First-principles data

Compound, Space group, Case, observed, Method, Remark, Volume [Å³ per atom]
Zr2WAu, "Fm-3m, cubic", -, -, MS-B86bl, -, 18.9
CaCuO2, "P4/mmm, tetragonal", biaxially strained by +1% in the (100) plane, -, DFT (PBEsol), -, 11.7
ScZrRuFe, F-43m, -1.5% biaxial strain in the (001) plane, -, r2SCAN meta-GGA, -, 15.7
V, "P6/mmm, hexagonal", -, V (Im-3m): volume = 13.82 Å³/atom (diffraction), SCAN+rVV10, -, 13.3
Hf2TiSiO8, "I-4m2, tetragonal", under 6 GPa pressure, -, TM, -, 11.2
SrCaSe4, "P2/c, monoclinic", -, -, DFT-LDA, doubtful: this method may have relaxed the cell to another structure than the given one, 26.5
CsZnSb, "F-43m, cubic", -, -, DFT-LDA, -, 32.1
V6CoPd, "Pm-3, cubic", -, -, BEEF-vdW, -, 13.3
InGa3AlSb5, R3m, +1% biaxial strain in the (0001) plane, -, r2SCAN meta-GGA, -, 30.7
Li4TiSnN4, "C2/m, monoclinic", -, -, r2SCAN+D3(BJ)-ATM, -, 9.3
In6N2P2SbAs, P1, -, -, PET-MAD-S 1.6 (machine-learned potential), -, 23.4
MgCdZnSe3, Imm2, -, -, DFT (PBEsol), -, 25.5
Au2HgSiTe4, "I-42m, tetragonal", -, -, DFT (PBEsol), -, 30.2
PdNiB2, "Pmn2_1, orthorhombic", -, -, optB86b-vdW, -, 9.3
delafossite PdCoO2, -, -, -, HSE06 hybrid DFT, -, 10.2
Ta5Ni, "P2/m, monoclinic", -, -, HSE06 hybrid DFT, -, 16.8
KRbAl2S4, "Pm, monoclinic", -, -, HSE06 hybrid DFT, -, 31.4
cubic perovskite KTaO3, -, biaxially strained by +0.75% in the (110) plane, "unstrained KTaO3 (Pm-3m): volume = 12.69 Å³/atom (298 K, diffraction)", PET-MAD-S 1.6 (machine-learned potential), -, 12.9
NbIr2, "I4/mmm, tetragonal", -, -, BLYP, -, 16.7
TiRuTe, "F-43m, cubic", -, -, r2SCAN meta-GGA, -, 18.9
MgO2, "Pa-3, cubic", under uniaxial strain of +3% in the [001] direction, -, MACE-MPA-0 (machine-learned potential), -, 10.0
AlZrZn2, Amm2, -, -, PET-OMAD-S (machine-learned potential), -, 16.5
WNi2Pt2, C2/m, -, -, r2SCAN meta-GGA, -, 13.4
CaSiN2, "I-42d, tetragonal", -, "CaSiN2 (Pbca): volume = 12.11 Å³/atom (150 K, diffraction)", SCAN, -, 12.0